First-principles data

| crystal | space group | system | theory | remark | volume [Å³ per atom] | experiment |
|---|---|---|---|---|---|---|
| ilmenite-type MgGeO3 | R-3 | -3% uniaxial strain along [0001] | mBEEF | doubtful: the differences between the cells may be largely numerical noise or rounding | 9.5 | unstrained MgGeO3 (R-3): volume 9.67 Å³/atom (diffraction) |
| WAs2 | C2/m | -1% biaxial strain in the (001) plane | HSE06 hybrid DFT | - | 16.5 | - |
| LiHg2TlSe2S2 | C2 | - | HSE06 hybrid DFT | - | 26.5 | - |
| RhB | I41md | - | HSE06 hybrid DFT | - | 10.1 | - |
| InAl5AsSb5 | P3m1 | (11-20) biaxial strain, ε = +1.5% | TM | - | 29.4 | - |
| CsKAgSb | P21/m | (001) biaxial strain, ε = -3.6% | r2SCAN meta-GGA | - | 37.3 | - |
| GaSb (gallium(III) antimonide) | R-3m | uniaxial strain ∥ [0001]: +1% | DFT (PBEsol) | - | 28.9 | - |
| GdTeSe2O | P4/nmm | - | r2SCAN meta-GGA | - | 22.6 | - |
| LiCa4B3N6 | Im-3m | - | DFT-LDA | - | 12.0 | volume 12.86 Å³/atom (diffraction) |
| CaTe (calcium monotelluride) | P63/mmc | uniaxial strain ∥ [1-100]: +1% | vdW-DF3-opt1 | - | 31.8 | unstrained CaTe (Fm-3m): volume 31.93 Å³/atom (diffraction) |
| ordered Rb0.5Na0.5Br | R-3m | - | PET-OMat-S (machine-learned potential) | - | 34.8 | - |
| Li2MgCdBiSb | Pmm2 | - | PET-MAD-S 1.6 (machine-learned potential) | - | 25.5 | - |